Calculated properties

formula, symmetry, case, theory, remark, result, measured
Sr2TiNbO6, "P4/mmm, tetragonal", under an applied pressure of 9 GPa, optB88-vdW, -, average DOS within approximately ±0.2 eV of the Fermi level 0.189 states/eV per atom, -
HfZr4O10, "I4/m, tetragonal", -, DFT-PBE, -, enthalpy of formation -3.43 eV atom⁻¹, -
Ti3SiGe4, "P-43m, cubic", -, DFT-PBE, -, cell volume per atom 24.6 Å³/atom, -
ScBi2TiO6, "R3, rhombohedral", -, DFT-PBE, -, theoretical density 7.590 g cm⁻³; avg. NN distance r_NN 2.089 Å; cell length a 5.806 Å; lattice constant c 13.64 Å; mean distance d_avg of the 6 nearest atoms from the Ti site 2.052 Å, -
HfTiB2, Pmc21, -1.5% biaxial strain in the (001) plane, DFT-PBE, -, calculated E_gap 0.00 eV, -
In2AlAs3, "Imm2, orthorhombic", fixed In2AlP3 cell, DFT-PBEsol, -, avg. NN distance r_NN 2.427 Å; mean distance d_avg of the 4 nearest atoms from the As site 2.486 Å, -
AlB2-type MgB2, "P6/mmm, hexagonal", -, DFT-r2SCAN, -, average DOS within approximately ±0.2 eV of the Fermi level 0.218 states/eV per atom; mean carrier speed at the Fermi energy 8.757 10⁵ m/s, -
HfO2, P42/nmc, +0.5% biaxial strain in the (001) plane, HSE06@PBE, -, calculated E_gap 6.46 eV, "unstrained HfO2 (monoclinic, P21/c): band gap = 5.7 eV"
ZrTiO4, Cmmm, +0.5% biaxial strain in the (001) plane, DFT-PBEsol, -, calculated smallest valence-to-conduction band gap at the same k-point 2.243 eV, "unstrained ZrTiO4 (alloy, Pbcn): band gap = 3.65 eV (diffuse reflectance at room temperature)"
Al4Te2SeS, "P3m1, trigonal", -, SevenNet-0+D3(BJ) (machine-learned potential), -, Voigt–Reuss–Hill shear modulus 13.47 GPa; Young's modulus (Voigt–Reuss–Hill average) 35.64 GPa; elastic modulus C11 66.58 GPa; elastic modulus C12 29.66 GPa; elastic modulus C13 20.43 GPa; elastic modulus C33 41.01 GPa, -
HfSn2SiO8, Cmmm, -1.5% biaxial strain in the (001) plane, DFT-PBE, -, CBM effective mass 0.28 mₑ, -
VGeO4, "Cmmm, orthorhombic", fixed MnGeO4 cell, DFT-PBE, -, average DOS within approximately ±0.2 eV of the Fermi level 0.490 states/eV per atom; spin polarization near E_F 95.33 %; maximum local spin moment 0.780 μB, -
cubic PbZrO3, -, -, GLLB-SC, -, reciprocal of the direction-averaged inverse hole effective mass 0.607 mₑ, -
CdS, P63/mmc, +1% biaxial strain in the (11-20) plane, PBEsol+D3, -, calculated smallest valence-to-conduction band gap at the same k-point 0.681 eV, unstrained CdS (P63mc): band gap = 2.4 eV (295 K)
K4Cl3Br, R-3m, +2% biaxial strain in the (0001) plane, DFT-r2SCAN, -, reciprocal of the direction-averaged inverse hole effective mass 2.503 mₑ; E(ε) − E(0) 1.982 meV per atom; mean in-plane normal stress in the tension-positive convention 0.482 GPa, -
epsilon-InSe, P-6m2, -, GW (G0W0@PBE), -, calculated smallest valence-to-conduction band gap at the same k-point 0.825 eV, "band gap = 1.31 eV (4 K, near-band-edge photoluminescence peak)"
CsLaTiNbO6, F-43m, -, DFT-PBEsol, -, average DOS within approximately ±0.2 eV of the Fermi level 0.224 states/eV per atom, -
GeSi2N4, "Cc, monoclinic", ε_biax = -1% in the (010) plane, GFN1-xTB (tight binding), -, calculated smallest valence-to-conduction band gap at the same k-point 3.778 eV, -
TiSiGe, "C2/m, monoclinic", -, DFT (LDA), -, calculated E_gap 0.00 eV, -
LaPd2As2, I4/mmm, +3% biaxial strain in the (001) plane, DFT-r2SCAN, -, calculated E_gap 0.00 eV, "unstrained LaPd2As2 (ThCr2Si2 type, collapsed tetragonal, I4/mmm): band gap = 0 eV (a metal, no gap)"
Si5Ge3, "P-43m, cubic", -, DFT-PBEsol, without LO-TO splitting, highest optical phonon frequency at Γ 466 cm-1, -
cubic SrMnO3, -, -, AM05, not the ground state, maximum local spin moment 2.361 μB, "ordered moment = 2.6 μB (cubic, for Mn, 77 K)"
GeSi2, "C2/m, monoclinic", -, MACE-MPA-0 (machine-learned potential), -, cell volume per atom 21.3 Å³/atom, -
In2GaP3, "Cc, monoclinic", -, SevenNet-0 (machine-learned potential), -, enthalpy of formation -0.27 eV atom⁻¹, -